Task: estimate the OFR2 result for LiAg2 [Fd-3m].
Answer: average volume per atom 18.8 Å³/atom

Task: estimate the PET-OMat-S+D3(BJ) (machine-learned potential) result for TaMnCoAl [F-43m] (+0.8% biaxial strain in the (110) plane).
Answer: average volume per atom 12.8 Å³/atom

Q: What does PBEsol+U give for zirconium titanate (ZrTiO4) [I4_1md, tetragonal] (at 12 GPa)?
A: The average volume per atom is 11.0 Å³/atom.

Task: estimate the BLYP result for InIr7 [Fm-3m, cubic].
Answer: average volume per atom 15.9 Å³/atom

Q: What does DFT (r2SCAN) give for As3BGa4Sb2 [Cm, monoclinic]?
A: The average volume per atom is 22.9 Å³/atom.

Q: What does DFT-PBEsol give for Mg5Ir6Al [Immm]?
A: The average volume per atom is 14.4 Å³/atom.

Task: estimate the HSE06+D3(BJ) result for C4H4N6S2 [C2/c].
Answer: average volume per atom 11.7 Å³/atom
In the lab, C4H4N6S2 (C2/c) shows a volume of 11.82 Å³/atom (293 K, diffraction).

Task: estimate the DFT (r2SCAN) result for Ba3HfO9Sc2 [P-3m1, trigonal] (-1% biaxial strain in the (0001) plane).
Answer: average volume per atom 14.5 Å³/atom

Q: What does hybrid DFT (HSE06) give for Ag3CoTi4 [P4/mmm, tetragonal]?
A: The average volume per atom is 16.5 Å³/atom.

Task: estimate the r2SCAN+SOC result for BiCu2SbSr2 [P-4m2, tetragonal].
Answer: average volume per atom 26.6 Å³/atom

Task: estimate the hybrid DFT (HSE06) result for HgMnSSe [Cm, monoclinic].
Answer: average volume per atom 26.0 Å³/atom

Task: estimate the rVV10 result for BiS3Sb3 [R-3m, rhombohedral].
Answer: average volume per atom 28.0 Å³/atom